Measurements on MoSi2 (I4/mmm) find a volume of 13.42 Å³/atom (diffraction). Within r²SCAN, β-MoSi2 (P6222) is found to have a cell volume per atom of 13.3 Å3/atom.
Within PET-OMat-S (machine-learned potential), the La-Ni-Sn compound La6NiSn2 (Fm-3m, No. 225) is found to have a cell volume per atom of 31.4 Å3/atom.
Within GGA-PBEsol, the Ta-Nb-Mo-W compound Ta8Nb2MoW (I4/mmm, No. 139) is found to have a cell volume per atom of 17.2 Å3/atom.
As measured, Cr (Im-3m) has a volume of 11.99 Å³/atom (diffraction). Within GGA-PBEsol, α-Cr is found to have a cell volume per atom of 11.1 Å3/atom.
Within r²SCAN, Ca2AgN (Cmcm) is found to have a cell volume per atom of 20.2 Å3/atom.
ordered CdS0.5Se0.5 (I-42d, No. 122) was studied in r²SCAN, where its cell volume per atom equals 27.1 Å3/atom.
the Ru-Rh-Pt compound Ru2RhPt (P4mm, No. 99) was studied in PET-MAD-S 1.6 (machine-learned potential), where its cell volume per atom equals 14.0 Å3/atom.
the Sc-Zr-Ti-Co compound Sc2ZrTiCo4 (P4/mmm, No. 123) was studied in GGA-PBEsol, where its cell volume per atom equals 14.3 Å3/atom.
Within r²SCAN, InPS2Se2 (C2) is found to have a cell volume per atom of 26.9 Å3/atom.
the vanadium phosphide VP4 (C2/c, No. 15) was studied in r²SCAN, where its cell volume per atom equals 15.7 Å3/atom.
the Ti-Ir-Co compound Ti6IrCo (I4/mmm, No. 139) was studied in GGA-PBEsol, where its cell volume per atom equals 15.0 Å3/atom.
VNi2Zn (Cmmm) was studied in HSE, where its cell volume per atom equals 11.6 Å3/atom.
Within HSE, NbTaZnSr3O9 (P3m1, No. 156) is found to have a cell volume per atom of 13.0 Å3/atom.
In the lab, PbSb2O6 (P-31m) shows a volume of 14.54 Å³/atom (diffraction). Within r2SCAN-L, rosiaite (PbSb2O6) is found to have a cell volume per atom of 14.8 Å3/atom.
Within r²SCAN, the cesium sodium magnesium antimonide CsNaMg2Sb2 (C2/m, No. 12) is found to have a cell volume per atom of 32.5 Å3/atom.
the Ba-Zn-Ga compound Ba5Zn4Ga (P4/mmm, No. 123) was studied in PET-MAD-S 1.6 (machine-learned potential), where its cell volume per atom equals 33.7 Å3/atom.